compound, space group, functional, bulk modulus K [GPa], experimental value
Co7In14Zr9, #225, r²SCAN, 107, -
La2O2Te, #139, r²SCAN, 72, -
DyCoGa, Pnma, r²SCAN, 82, -
orthorhombic Bi2Se3, Pnma, r2SCAN+rVV10, 31, "Bi2Se3 (R-3m): bulk modulus = 32.9 GPa (powder, equation-of-state fit)"
Ga3RhSr, #107, r²SCAN, 73, -
xanthiosite (As2Ni3O8), -, r2SCAN+U, 135, -
Ga2Pt9Sb, #123, r²SCAN, 229, -
MgPd6As4, P-6m2, r²SCAN, 136, -
Ta3PdAu, I4mm, r²SCAN, 212, -
IrK3O6Pb, #167, r²SCAN, 51, -
Co2La2Zn3, #12, r²SCAN, 66, -
MnN4WZn2, #121, r²SCAN, 153, -
As2AuCa2Cu, #187, r²SCAN, 69, -
Al4FeNi3, #123, r²SCAN, 156, -
Pd6YZn, #123, r²SCAN, 149, -
BaIn3Pd2, #63, r²SCAN, 66, -
Mn5Co, Cmmm, r²SCAN, 94, -
InTiF4, C2/c, r2SCAN+U, 32, -
τ4-Al3FeSi2, #60, r²SCAN, 126, -
Al3C3Dy, #194, r²SCAN, 169, -
CuGa5Te8, #5, r2SCAN+rVV10, 38, -
LaPt2Y3, #26, r²SCAN, 68, -
Ge3La2PPd4, #115, r²SCAN, 117, -
CuMg3PtY3Zn, #174, r²SCAN, 66, -